| compound | space group | system | theory | remark | result | experiment |
|---|---|---|---|---|---|---|
| Hg4ZnSeTe4 | R3m | - | PET-OMAD-S (machine-learned potential) | - | G<sub>Hill</sub> 12.80 GPa; Young's modulus (Voigt–Reuss–Hill average) 34.95 GPa; elastic tensor component C<sub>11</sub> 63.57 GPa; elastic tensor component C<sub>12</sub> 33.15 GPa; elastic tensor component C<sub>13</sub> 30.39 GPa; elastic tensor component C<sub>33</sub> 73.19 GPa | - |
| germanium nitride | P31c, no. 159 | -1.2% [11-20] uniaxial strain | r2SCAN | - | elastic strain energy 1.444 meV/atom; uniaxial stress σ (positive in tension) -3.081 GPa | - |
| Ba6Bi3IBr2 | C2/m | - | TASK | - | computed minimum direct band gap 2.140 eV | - |
| Cd<sub>2</sub>PdCuP<sub>2</sub> | P-6m2, no. 187 | - | MACE-MPA-0 (machine-learned potential) | without LO-TO splitting | highest phonon wavenumber at q = 0 (without LO–TO splitting) 263 cm⁻¹ | - |
| HgZn<sub>5</sub>S<sub>4</sub>Te<sub>2</sub> | R3, no. 146 | - | Stillinger-Weber (force field) | - | atomic volume 24 Å^3/atom | - |
| arsenic trisulfide | C2/m, no. 12 | - | LDA | doubtful: it includes the strain energy of another functional's geometry | formation enthalpy -0.2 eV per atom | As2S3 (amorphous): formation enthalpy = -66.9 kJ/mol, or -0.139 eV/atom (298.15 K) |
| vanadium diselenide | R3m, no. 160 | at 3 GPa | r2SCAN+D3(BJ) | without LO-TO splitting | highest phonon wavenumber at q = 0 (without LO–TO splitting) 362 cm⁻¹ | - |
| rock salt gallium telluride | - | shear strain of +2.25% between the [001] and [110] directions | HSE06 | without LO-TO splitting | highest phonon wavenumber at q = 0 (without LO–TO splitting) 79 cm⁻¹ | unstrained GaTe (monoclinic layered, C2/m): highest zone-centre phonon = 280 cm⁻¹ (300 K, Raman spectroscopy) |